First-principles data

vdW-DF2 predicts that SnWO5 [Pmn2_1] (-3% biaxial strain in the (001) plane, other dimensions held) has an electron effective mass m* of 0.50 m_e.
PBE gives InGaZnO4 [R3m] (+3% uniaxial strain along [0001], other dimensions held) an electron effective mass m* of 0.18 m_e. In the lab, unstrained InGaZnO4 (R-3m) shows an electron mass of 0.2 m_e (Seebeck coefficient against carrier density).
PBE gives ScIn2AlN4 [P4mm] (+2.4% uniaxial strain along [110]) an electron effective mass m* of 0.13 m_e.
r2SCAN predicts that Ba3Ti2ZrO9 [Cmmm] (-1.6% biaxial strain in the (001) plane) has an electron effective mass m* of 0.68 m_e.
r²SCAN+rVV10 predicts that AlGa2N3 [Fmm2] has an electron effective mass m* of 0.21 m_e.
PBEsol gives anhydrite (CaSO4) [Cmcm] (+1% biaxial strain in the (100) plane, other dimensions held) an electron effective mass m* of 0.52 m_e.
PBEsol gives Sr2HfZrO6 [P4/mbm] an electron effective mass m* of 0.67 m_e.
GFN1-xTB (tight binding) gives WMoS2Se2 [P-6m2] an electron effective mass m* of 0.59 m_e.
PBE gives ordered CuCl0.8Br0.2 [I4/mmm] an electron effective mass m* of 0.24 m_e.
rev-vdW-DF2 predicts that OsO4 [C2/c] has an electron effective mass m* of 2.38 m_e.
r²SCAN+D3(BJ) predicts that Sn2SSe3 [P-3m1] has an electron effective mass m* of 0.30 m_e.
optB88-vdW gives Ga2GeSiO7 [Cm] an electron effective mass m* of 0.34 m_e.
r2SCAN gives CdMg3S3Te [P3m1] (-1% biaxial strain in the (0001) plane) an electron effective mass m* of 0.25 m_e.
PBE+D3 gives ordered ZnSe0.25Te0.75 [P-4m2] an electron effective mass m* of 0.08 m_e.
PBE+D3 predicts that LiNbO3-type ZnGeO3 [R3c] (+1% biaxial strain in the (0001) plane) has an electron effective mass m* of 0.18 m_e.
PBE gives GaTiTaO6 [P4_2nm] (at 7.5 GPa) an electron effective mass m* of 1.01 m_e.
MS2 predicts that 2H-PbI2 (-3.6% biaxial strain in the (0001) plane) has an electron effective mass m* of 0.33 m_e.
LDA gives an atomically thin sheet of InI an electron effective mass m* of 0.21 m_e.
LDA gives sulvanite Cu3NbS4 (+2% uniaxial strain along [001], other dimensions held) an electron effective mass m* of 1.17 m_e.
WC predicts that ordered In0.5Sc0.5N [P3m1] has an electron effective mass m* of 0.19 m_e.
rev-vdW-DF2 gives ordered Sn0.5Ge0.5S [P2_1/m] (on the lattice of SnGeSe2) (remark: doubtful) an electron effective mass m* of 0.34 m_e.
revPBE predicts that ordered Na1.5Li1.5As [P3m1] has an electron effective mass m* of 0.11 m_e.
SCAN predicts that NaLiS2 [P63/mmc] has an electron effective mass m* of 0.44 m_e.
LDA gives orthorhombic SiSe2 (+3% biaxial strain in the (100) plane) (remark: doubtful: it relaxed to a cell whose proportions differ from the given one's by over 8%) an electron effective mass m* of 0.50 m_e.